First-principles data

Q: What does r2SCAN+rVV10 give for RuIn3 in P42/mnm?
A: The calculated energy band gap is 0.34 eV.

Q: What does LC-ωPBE give for bismuth telluride chloride in P63mc (on the r2SCAN+rVV10 structure)?
A: The calculated energy band gap is 5.88 eV.
In the lab, BiTeCl (P63mc) shows a band gap of 0.77 eV (an absorption edge that doping may raise slightly, at 5 K, by infrared transmission, on thin flakes).

Q: What does HSEsol give for rhenium(III) chloride in R-3m (remark: it relaxed far from the starting structure)?
A: The calculated energy band gap is 1.74 eV.

Task: estimate the hybrid DFT (HSE06) result for monoclinic potassium hexafluoroyttrate.
Answer: calculated energy band gap 8.60 eV

Task: estimate the PBE0 result for cesium bismuth bromide in P-3m1 (on the r2SCAN+rVV10 structure).
Answer: calculated energy band gap 3.78 eV
When it is measured, the optical gap is 2.84 eV (at the exciton peak, at room temperature, by spectroscopic ellipsometry, on a single crystal).

Task: estimate the an optimally tuned hybrid with spin-orbit coupling result for Na2ZnGe2Se6 in I4/mcm (on the r2SCAN+rVV10 structure).
Answer: calculated energy band gap 2.86 eV
Experiment gives Na2ZnGe2Se6 (tetragonal) a band gap of 2.36 eV.

Task: estimate the G0W0@r2SCAN result for rock-salt strontium selenide (on the r2SCAN+rVV10 structure).
Answer: calculated energy band gap 4.01 eV
As measured, SrSe (Fm-3m) has a band gap of 3.81 eV (single crystal, optical spectra).

Q: What does HSE06 with spin-orbit coupling give for YAG (Y3Al5O12) in Ia-3d (on the r2SCAN structure)?
A: The calculated energy band gap is 6.24 eV.
When it is measured, the optical gap is 6.2 eV (garnet, approximate, ultraviolet absorption).

Task: estimate the DFT (PBEsol) result for boron subphosphide in R-3m.
Answer: calculated energy band gap 2.40 eV
Experimentally, B6P (R-3m) has a band gap of 3.3 eV (300 K, indirect).

Q: What does r2SCAN0 give for bismuth thiophosphate in Ibca (on the r2SCAN+rVV10 structure)?
A: The calculated energy band gap is 3.14 eV.

Q: What does r2SCANh give for sodium trititanate in P21/m?
A: The calculated energy band gap is 4.53 eV.
Experiment gives it an optical gap of 3.7 eV (pristine, undoped, UV-vis diffuse reflectance).

Q: What does hybrid DFT (HSE06) give for orthoferrite ytterbium ferrite in Pnma?
A: The calculated energy band gap is 3.66 eV.
Experimentally, YbFeO3 (Pnma) has an optical gap of 2.1 eV (orthorhombic).